Calculated properties

Cu₂TeY₂ (P6̄m2), substitutional Ni impurity at the Cu site (Ni_Cu) (site 2 of 2), on 1 of 12 sublattice sites; PBEsol; substitution energy -0.3 eV
C₂Mg(110) (P4₂/mnm), film 13.9 angstroms in thickness; HSE06; calculated smallest direct gap 3.626 eV
Al₃In₂PSb₄ (Imm2), substitutional Sn impurity at the Sb site (Sn_Sb) (site 2 of 4), on 1 of 20 sublattice sites; DD-RSH-CAM; calculated widest gap near the Fermi level 0.353 eV; largest spin moment on one atom 0.089 μB
HfMnIr2 (Fm-3m); r2SCAN; lattice constant a 6.332 Å; density 16.17 g/cm³; mean distance to the nearest neighbour 2.742 Å; shortest distance between two atoms 2.742 Å
Y2ScNiCu2Al3 (Amm2), Pd substituting for Cu, 1 in 8; HISS; density of states within about 0.4 eV of the Fermi level 0.514 states/eV per atom
Al₅CoCu₃(100) (I4̄m2), film 4.0 angstroms in thickness; PBEsol; work function 4.5 eV
Y3Ir7B2 (C2/m), neutral B vacancy, 36-atom cell; PBEsol; density of states within about 0.4 eV of the Fermi level 0.767 states/eV per atom
In₂Te₃Zr (C2/m); r2SCAN; energy of formation -0.6 eV/atom
AlNiP(110) (F4̄3m), film 11.5 angstroms in thickness; HSE06 (remark: doubtful: it includes the strain energy of another functional's geometry); surface energy 1.2 J/m2
GdBi (Fm-3m); PBEsol (remark: doubtful); mean Fermi velocity 3.842 10⁵ m/s
Ti6RuCu5 (Cm); HSE06; density of states within about 0.4 eV of the Fermi level 0.524 states/eV per atom
AuCoK₂O₄(010) (Amm2), film 8.8 angstroms in thickness; r2SCAN; ionization energy 3.2 eV
CCsFO₃Pb (P6̄m2); HSE06; lattice constant a 5.442 Å; lattice constant c 5.005 Å; vs lab value: a = 5.389, c = 5.107 Å
AlGaZr₆ (P6̄m2), neutral Ga-on-Zr antisite (Ga_Zr) (site 1 of 2), 48 atoms/cell; r2SCAN; density of states within about 0.4 eV of the Fermi level 0.818 states/eV per atom
Sc4In3AlN8 (Pmm2), C substituting for N (site 3 of 6), 1 in 16; PBEsol (remark: doubtful); net spin moment of the cell 0.099 μB; largest spin moment on one atom 0.016 μB
W2S3Te, Nb substituting for W (next to 5 S and 1 Te) in a sheet, 1 in 12; PET-OMat-S (machine-learned potential); substitution energy -1.1 eV
monoclinic C₅Nb₆ (C2/m), substitutional vanadium impurity at the Nb site (site 1 of 2), on 1 of 18 sublattice sites; HSE06; substitution energy 0.6 eV
AsCSc₃ (Cmcm); HISS; density of states within about 0.4 eV of the Fermi level 0.436 states/eV per atom
CuGa₂Te₄ (I4̄2m), neutral H interstitial (Hᵢ), 35 atoms/cell; vdW-DF-C09; density of states within about 0.4 eV of the Fermi level 0.376 states/eV per atom
AuC₂Na (P4/mmm); r2SCAN; lattice constant a 3.728 Å; lattice constant c 5.201 Å
Po₃Ra₂Sr (P3̄m1); r2SCAN; elastic Debye temperature 139.2 K
InNiY (P31m), substitutional Sc impurity at the Y site (Sc_Y), on 1 of 9 sublattice sites; HSE06; substitution energy 0.2 eV
Co2NiAgAl4 (Cmmm), neutral Ag-on-Al antisite, 32-atom cell, from the pure elements; LDA (remark: doubtful: it includes the strain energy of another functional's geometry); defect formation energy 1.2 eV
NaTlS3 (Cm), P substituting for S (next to 2 S), 1 in 18; LDA; net spin moment of the cell 1 μB; largest spin moment on one atom 0.495 μB
MgY₂ (P4/mmm), substitutional La impurity at the Y site (La_Y) (13-fold site), on 1 of 16 sublattice sites; optPBE-vdW; density of states within about 0.4 eV of the Fermi level 1.264 states/eV per atom
Ga₃Nb₄Ta (I4/mcm); PET-OMAD-S (machine-learned potential); bulk modulus 163 GPa
Co2CuAl4 (I4/mmm), (101) surface, 11.0 Å film; r²SCAN+rVV10 (remark: doubtful: it includes the strain energy of another functional's geometry); surface energy 1.7 J/m2
Br₂Ti (C2/m), two-dimensional (2D) nanosheet, number of layers: 1; r²SCAN+rVV10+SOC; calculated smallest direct gap 0.488 eV
Ge₂Pd₇Sn(100) (I4/mmm), film 4.0 angstroms in thickness; rev-vdW-DF2 (remark: doubtful: it includes the strain energy of another functional's geometry); surface energy 1.4 J/m2
Ta3B4 (Immm); vdW-DF-cx; density of states within about 0.4 eV of the Fermi level 0.272 states/eV per atom
AlH₆NaRb₂ (Fm3̄m), neutral Na monovacancy (V_Na), 40 atoms/cell; PBEsol+D3(BJ); calculated widest gap near the Fermi level 2.299 eV; calculated gap between filled and empty levels 0.000 eV
InGa4Al3Se8 (P3m1), Ge substituting for Al (site 1 of 3), 1 in 12; rVV10; substitution energy 1.7 eV